Calculated properties

Task: estimate the optB88-vdW result for RhCo2Pt2Al5 in P4/mmm.
Answer: electronic DOS in a window of about ±0.2 eV centered on the Fermi energy 0.415 states/eV per atom, spin polarization ratio near the Fermi energy 21.20 % and highest spin magnetic moment among all atomic sites 0.404 μB

Task: estimate the HSE06 result for C2H12B2N2 in P21/c (remark: doubtful).
Answer: electron effective mass m* 1.23 m_0

Q: What does BEEF-vdW give for UCu₂P₂O₁₀ in C2/m, No. 12 (biaxially strained by +3% in the (010) plane)?
A: The net spin moment is 0.00 μB/atom.

Q: What does SevenNet-0 (machine-learned potential) give for La₂ZnSi in P4/mmm, No. 123 (remark: without LO-TO splitting)?
A: The highest phonon wavenumber at q = 0 (without LO–TO splitting) is 163 cm-1.

Q: What does rVV10 give for monoclinic tetrathiafulvalene (C₆H₄S₄) (biaxially strained by +1% in the (001) plane) (remark: doubtful)?
A: The electron effective mass m* is 1.63 m_0.

Q: What does WC give for Sn₃SeTe₂ in I4/mmm, No. 139?
A: The volume per atom is 30.1 A^3/atom.

Q: What does vdW-DF give for CuSn3O4 in P4mm (+1% biaxial strain in the (001) plane)?
A: The computed band gap is 0.00 eV.

Q: What does EAM (force field) give for CoAg₃Al₃ in R3m, No. 160?
A: The minimum optical phonon frequency ω_min at the Γ point (imaginary modes negative) is 35.24 cm-1.

Task: estimate the r²SCAN+D3(BJ) result for C₄H₁₀N₁₂O₈ in C2/c, No. 15.
Answer: unit cell dimension a 26.52 Å, lattice parameter b 4.638 Å, length of lattice vector c 10.87 Å, crystal density 1.761 g/cc, ⟨dNN⟩ 1.171 Å and β (conventional cell) 92.00 °

Task: estimate the PBEsol result for WP (tungsten phosphide) in Fm3̄m, No. 225.
Answer: computed band gap 0.00 eV
As measured, WP (B31, Pnma) has a band gap of 0 eV (a metal, no gap).

Task: estimate the r²SCAN result for Cs₄MgAs₂ in R3̄m, No. 166.
Answer: volume per atom 49.2 A^3/atom

Q: What does LDA give for PtS₂O₈ in C2/m, No. 12?
A: The volume per atom is 12.5 A^3/atom.

Task: estimate the MACE-MPA-0 (machine-learned potential) result for BaGe₅ in P6/mmm, No. 191.
Answer: elastic tensor component C44 28.07 GPa, Poisson's ratio (Hill) 0.309, vL (polycrystal) 3.549 km s⁻¹, speed of sound (shear waves, polycrystal) 1.864 km s⁻¹ and Debye temperature from elastic wave velocities 217.3 K
Measurements on BaGe5 (clathrate-related, Pmna) find a Debye temperature of 233 K (calorimetric, heat capacity).

Task: estimate the r²SCAN result for Ni₈CuAu₃ in P6̄m2, No. 187.
Answer: crystal density 12.19 g/cc, ⟨dNN⟩ 2.420 Å, unit cell dimension a 4.205 Å, length of lattice vector c 9.999 Å and avg. NN distance at the Cu site (11 neighbors) 2.566 Å

Q: What does SevenNet-0+D3(BJ) (machine-learned potential) give for LiScZr₂O₆ in R3, No. 146?
A: The bulk modulus K is 124 GPa.

Q: What does PBEsol give for UGe3 in Pm-3m?
A: The crystal density is 10.65 g/cc, the ⟨dNN⟩ is 2.929 Å, the unit cell dimension a is 4.142 Å and the avg. NN distance at the Ge site (12 neighbors) is 2.929 Å.
In experiments on it, the density is 10.245 g/cm³ (Cu3Au type, X-ray) and a = 4.206 Å.